Computed values

Formula; Symmetry; System; Theory; Remark; Result; observed
Hf2CAs; P63/mmc; -; rev-vdW-DF2; -; density of states within about 0.2 eV of the Fermi level 0.525 states/eV per atom; -
PbTiS3; P4mm, #99; -; DD-RSH-CAM; -; computed band gap 1.44 eV; -
MgCd3TeS2Se; Pm; -; r²SCAN; -; formation energy -0.90 eV per atom; -
RbCaSbI6; P312, #149; ε_biax = +1.5% in the (0001) plane; r²SCAN+D4; -; volume 47.4 Å³ per atom; -
Pt5S3Se5Te2; P3m1, #156; -; rVV10; -; bulk modulus 49 GPa; -
Ba2LaRuO6; R-3, #148; uniaxial ε_[0001] = +2%, ε_⊥ = 0; HSE06; not the ground state; net magnetic moment 0.30 μB per atom; -
ZrHfAg; P4/nmm; on the lattice of ZrTaAg; PBEsol; -; resistivity times mean free path, ρλ (along c) 19.00 10⁻¹⁶ Ω m²; -
palladium monosilicide (PdSi); P4/nmm, #129; -; PET-OMat-S (machine-learned potential); -; volume 14.4 Å³ per atom; PdSi (Pnma): volume = 14.65 Å³/atom (diffraction)
InGaAlN3; Cm, #8; ε_biax = -0.8% in the (010) plane; r²SCAN; -; "longest distance from Al to its first shell of neighbours 1.916 Å; strain normal to the (010) plane 0.487 %"; -
HfZrV2Ge2; I4mm, #107; -; HSE06; -; bulk modulus 164 GPa; -
MgCu2SnSSe3; Cm, #8; -; PET-OMat-S (machine-learned potential); without LO-TO splitting; highest zone-center phonon frequency 317 cm⁻¹; -
WRu3; P63/mmc, #194; in the TaRu3 lattice; LDA (VWN); -; density of states within about 0.2 eV of the Fermi level 1.062 states/eV per atom; -
Al5P2As2Sb; R3m; -; TASK; -; computed smallest direct gap 2.038 eV; -
CaYZn4; F-43m; -; HSE06; doubtful: it includes the strain energy of another functional's geometry; formation energy -0.29 eV per atom; -
Zn2SiTe4; I-42m, #121; -; LAK; doubtful; hole mass (harmonic mean over directions) 0.608 m_e; -
strontium orthogermanate (Sr2GeO4); Ama2, #40; (010) in-plane biaxial strain of -3%, no out-of-plane cell relaxation; PBEsol; -; "lowest optical phonon at the zone centre (negative if imaginary) 87.54 cm⁻¹; mean electronic relative permittivity 3.514; long-wavelength refractive index (mean over directions) 1.875"; -
ScAl2CNO; R-3m, #166; +1.5% strain applied along the [11-20] axis; r²SCAN; -; volume 11.2 Å³ per atom; -
GdScO2; R-3m, #166; in the LuScO2 lattice; PBEsol+SOC; -; "largest spin moment on one atom 6.705 μB; largest orbital moment on one atom, in size 0.030 μB"; -
Na2ThP2; P-3m1; +4.5% uniaxial strain along [0001]; r²SCAN; -; mean transverse strain -0.757 %; -
Sc2Ge2S7; C2/m, #12; -; HSE06; -; computed smallest direct gap 1.946 eV; -
Ca3Al2Te6; R3; -; MACE-MPA-0 (machine-learned potential); -; formation energy -0.95 eV per atom; -
BaAuBSe3; C2/m; at 6 GPa; PBEsol; -; lowest optical phonon at the zone centre (negative if imaginary) 16.99 cm⁻¹; -
SnSTe; P63mc, #186; -; HSE06+D3(BJ); -; computed band gap 0.00 eV; -
Co4Si; I4/m, #87; -1.5% strain applied along the [001] axis; MACE-MPA-0 (machine-learned potential); -; "energy relative to the unstrained cell 1.202 meV/atom; uniaxial stress, positive in tension -2.377 GPa"; -